According to HSE, LaPdP in P6_3/mmc, No. 194 has a calculated bandgap of 0.00 eV.
According to TPSS, Ag2AuTlTiSe4 in P-42m, No. 111 has a calculated bandgap of 1.09 eV.
According to r2SCAN+SOC, CaTiPt2Ga in I-4m2, No. 119 has a calculated bandgap of 0.00 eV.
At the HISS level, ZrPt in Pmma, No. 51 shows a calculated bandgap of 0.00 eV. Measurements on ZrPt (Cmcm) find a band gap of 0 eV (a metal, no gap).
According to HISS, Sc2V2O7 in C2/m, No. 12 has a calculated bandgap of 1.63 eV.
According to HSE, SrCa5S2Se4 in C2/m, No. 12 has a calculated bandgap of 3.04 eV.
At the DFT-LDA level, Mo2Si in I4/mcm, No. 140 ([100], [001] shear strain component = +3.6%) shows a calculated bandgap of 0.00 eV.
According to DFT-LDA, SnSi2 in Imma, No. 74 (-2.25% biaxial strain in (001), no Poisson relaxation) has a calculated bandgap of 0.00 eV.
At the TPSS level, Zr2Co3Al in R-3m, No. 166 shows a calculated bandgap of 0.00 eV.
According to r²SCAN, TiCr5Se6 in P-31m, No. 162 (remark: doubtful) has a calculated bandgap of 0.00 eV.
At the r²SCAN level, SrRuTeO6 in P312, No. 149 shows a calculated bandgap of 0.40 eV.
According to HSEsol, Pt3MgO6 in Cmmm has a calculated bandgap of 1.26 eV.
At the GGA-PBEsol level, MgP4 (magnesium tetraphosphide) in P2_1/c, No. 14 (at 5 gigapascals) (remark: doubtful: the gap is so narrow that the bands may be crossed or inverted) shows a calculated bandgap of 0.14 eV.
According to M06, InPO4 (indium(III) phosphate) in Cmmm, No. 65 ([010], [100] shear strain component = +5.4%) has a calculated bandgap of 3.68 eV. In experiments on unstrained InPO4 (Cmcm), the band gap is 3.8 eV.
According to GGA-PBEsol, Cs2SrMg2S4 in C2/m, No. 12 has a calculated bandgap of 2.72 eV.
According to r2SCANh, La6IrO12 in R-3, No. 148 (uniaxially strained by +0.8% along [0001]) has a calculated bandgap of 2.03 eV.
At the HSE level, IrAuCu2 in R3m, No. 160 shows a calculated bandgap of 0.00 eV.
At the HSE06@PBE level, ordered Mg0.5Zn0.5O in P-6m2, No. 187 (at 3 gigapascals) shows a calculated bandgap of 3.07 eV. When Mg0.5Zn0.5O (alloy, P63mc) is measured, the band gap is 4.5 eV (film).
According to HSE, Nb3Au in Pm-3n (+1% biaxial strain in the (110) plane) has a calculated bandgap of 0.00 eV. Experiment gives unstrained Nb3Au (Pm-3n) a band gap of 0 eV (a metal, no gap).
According to r²SCAN, Cd3HgSTe3 in P3m1, No. 156 (uniaxially strained by -0.5% along [11-20]) has a calculated bandgap of 0.23 eV.
According to HISS, HfSnO4 in P2_1/c, No. 14 has a calculated bandgap of 5.41 eV.
According to mTASK, Ga3BSb4 in R3m has a calculated bandgap of 0.00 eV.
At the HSE level, Hf2V3Pt in R-3m, No. 166 (uniaxially strained by -1.5% along [0001]) shows a calculated bandgap of 0.00 eV.
According to DD-PBE0, InBiO4 in Cmcm, No. 63 has a calculated bandgap of 1.83 eV.
At the HSE level, ordered Cd0.125Mg0.875O in P3m1, No. 156 shows a calculated bandgap of 4.09 eV.
At the DSH level, Ba2Bi2S5 in C2/m shows a calculated bandgap of 2.27 eV.
According to r2SCAN+rVV10, Rb2MgCl2Br2 in I4/mmm, No. 139 has a calculated bandgap of 5.12 eV.
According to HSE, MnPd2In in Fm-3m (at 10 GPa) has a calculated bandgap of 0.00 eV.
At the GGA-PBEsol level, Ga5N4P in R3m, No. 160 shows a calculated bandgap of 0.00 eV.
According to HSE, LiFeF6 in R-3, No. 148 ([0001], [11-20] shear strain component = +1.8%) has a calculated bandgap of 4.01 eV.
According to TM, Sr2Ag2PAs in P-6m2, No. 187 (at 2 gigapascals) has a calculated bandgap of 0.23 eV.
At the HSE06+D3(BJ) level, alpha-PtO2 in P-3m1 shows a calculated bandgap of 3.10 eV. Measurements on PtO2 (P-3m1) find a band gap of 1.8 eV (nanostructure, quoted from Jin et al.).